Computed values

Li2ZrTeO6 in R3, no. 146
functional: PBE
lattice parameter a: 5.223 Å
length of lattice vector c: 14.02 Å
crystallographic density Dx: 4.942 g/cm³
average nearest-neighbor distance: 1.972 Å
minimum first-shell coordination distance d_min of Li: 2.011 Å
d_max from Li to its first coordination shell: 2.015 Å
measured: a = 5.172, c = 13.847 Å (X-ray diffraction)

Ti4CN3 in Pmmm, no. 47, at 9 GPa
functional: PBE
average DOS within approximately ±0.4 eV of the Fermi level: 0.345 states/eV per atom

ordered W0.375Mo0.625N in Pmm2, no. 25, Pmm2 order with 56% unlike pairs
functional: PBEsol
remark: doubtful: it includes the strain energy of another functional's geometry
total energy with respect to the Pm-ordered phase: -0.332 meV/atom

HfNb3CN3 in Amm2, no. 38
functional: PET-OMat-S (machine-learned potential)
frequency of the lowest Γ-point optical mode (negative values denote imaginary frequencies): 120.6 cm⁻¹

indium monosulfide, freestanding sheet, -0.8% uniaxial strain in its plane, at right angles to a shortest lattice vector
functional: PBEsol+D3(BJ)
remark: doubtful
directionally averaged hole effective mass (harmonic mean): 3.329 m_0

MoCo2Al in Fm-3m, no. 225, -3% uniaxial strain along [001]
functional: LDA
net spin moment: 0.39 μB/atom

Ge3C2S2 in P3
functional: r2SCAN
formation energy: 0.39 eV/atom

zinc-blende indium phosphide in F-43m, no. 216
functional: GFN1-xTB (tight binding)
average volume per atom: 26.7 Å³/atom
measured: volume 25.03 Å³/atom (diffraction)

InBN2 in P3m1, no. 156, on the lattice of GaBN2
functional: GW (G₀W₀@PBE)
theoretical smallest valence-to-conduction band gap at the same k-point: 2.660 eV

CuAl7 in Pmmm, no. 47
functional: PBEsol
theoretical bandgap: 0.00 eV

KCuAgI3 in Pmm2
functional: PBE+D3
remark: without LO-TO splitting
highest Γ-point phonon frequency: 147 cm⁻¹

SrPbHf2O6 in Fm-3m, no. 225
functional: SevenNet-l3i5 (machine-learned potential)
remark: without LO-TO splitting
highest Γ-point phonon frequency: 821 cm⁻¹

YGaAl2N4 in C2/m, no. 12, +1% uniaxial strain along [100], other dimensions held
functional: r2SCAN
theoretical smallest valence-to-conduction band gap at the same k-point: 2.385 eV

CdO in Fm-3m
functional: SevenNet-0 (machine-learned potential)
average volume per atom: 13.7 Å³/atom
measured: volume 12.95 Å³/atom (diffraction)

CoCu2Al in R-3m, no. 166
functional: EAM (force field)
GH: 27.98 GPa
VRH Young's modulus: 75.61 GPa
single-crystal elastic constant C11: 132.5 GPa
single-crystal elastic constant C12: 63.34 GPa
single-crystal elastic constant C13: 48.83 GPa
single-crystal elastic constant C33: 177.8 GPa

CdHgZr2S6 in R32, no. 155, -1.6% biaxial strain in the (0001) plane
functional: PBE0@PBE
theoretical bandgap: 2.61 eV

3C-silicon carbide
functional: non-SCC DFTB (tight binding)
E − E(R3m): -6.43 meV/atom

CdHfAs2O8 in I-4m2, -0.8% biaxial strain in the (001) plane
functional: PBEsol
total energy per atom referenced to zero strain: 1.497 meV/atom
mean in-plane stress σ∥ (positive = tensile): -2.123 GPa

Co3Cu3In2Bi2 in Pmm2, no. 25
functional: PBEsol
formation energy: 0.25 eV/atom

KBiO2 in R-3m, no. 166, at 5 GPa
functional: PBE
average volume per atom: 16.9 Å³/atom
measured: KBiO2 (C2/c) at ambient pressure: volume 18.92 Å³/atom (diffraction)

RuCoSi4 in R-3m, no. 166
functional: PET-OMat-S (machine-learned potential)
single-crystal elastic constant C44: 67.80 GPa

LaCoAl4 in Pmma, -0.8% uniaxial strain along [001]
functional: PBEsol
d_max from Co to its first coordination shell: 2.555 Å
mean transverse normal strain: 0.161 %

AgTlI2 in I4/mcm, +0.5% biaxial strain in the (001) plane
functional: PBEsol
remark: without LO-TO splitting
highest Γ-point phonon frequency: 137 cm⁻¹

ordered W0.5Mo0.5O3 in P21/m, no. 11, -2.4% uniaxial strain along [010], other dimensions held
functional: PBE
theoretical smallest valence-to-conduction band gap at the same k-point: 2.160 eV